Computed values

formula  symmetry  system  theory  atomic volume [Å³ per atom]  lab value
Cr$_{3}$MnAl$_{2}$  P4mm  -  LDA  11.6  -
Sr2CuO2F  R-3m  -  PBEsol  18.0  -
AuSbAs$_{2}$  I-42d  -  HSE06  26.9  -
SnGe  P3m1  +1.5% biaxial strain in the (11-20) plane  HISS  28.5  -
TiPtSi  F-43m  at 4 gigapascals  r2SCAN  16.5  -
CaRuPtSi$_{2}$  I-4m2  -  HSE06  16.7  -
NaIBr$_{2}$  R-3m  -  SevenNet-l3i5 (machine-learned potential)  37.9  -
NbWSiC$_{3}$  P3m1  ε$_{biax}$ = -1.6% in the (10-10) plane  r2SCAN  12.2  -
LaLuO3  Pnma  -  SG4  14.4  -
TiCu$_{3}$  P4/mmm  -  BEEF-vdW  13.4  -
KRb3Br2Cl2F4  Amm2  -  PBEsol  24.7  -
MgIn2SeSTe2  P1  -  r2SCAN  31.8  -
Zn$_{2}$GaPN$_{4}$  I-4  ε$_{biax}$ = +2% in the (001) plane  HSE06  10.8  -
Ga$_{2}$Te$_{3}$  Imm2  -  PBEsol  30.6  -
Ti$_{3}$WCo$_{2}$  P4/mmm  -  MS-B86bl  14.0  -
TaZnRhAl  F-43m  -  r2SCAN  14.9  -
La$_{6}$As$_{3}$PSe$_{2}$  C2  -  r2SCAN  29.0  -
MgTiAu$_{2}$Si$_{2}$  P-6m2  -  PBEsol  16.5  -
Na$_{2}$SnZrTe$_{4}$  P2/m  -  r2SCAN  30.8  -
Si2N2O  Cmc21  +1.6% biaxial strain in the (100) plane  PET-MAD-S 1.6 (machine-learned potential)  12.2  unstrained Si2N2O (Cmc21): volume = 11.82 Å³/atom (diffraction)
Ti$_{4}$WRu$_{3}$  I4/mmm  -  r2SCAN  14.8  -
TaAu  Cmme  -  PBEsol  17.2  -
Pt$_{2}$Au  I4/mmm  -  optB88-vdW  16.5  -
zinc-blende BP  F-43m  under uniaxial strain of -1% in the [110] direction  GFN1-xTB (tight binding)  11.9  unstrained BP (F-43m): volume = 11.68 Å³/atom (diffraction)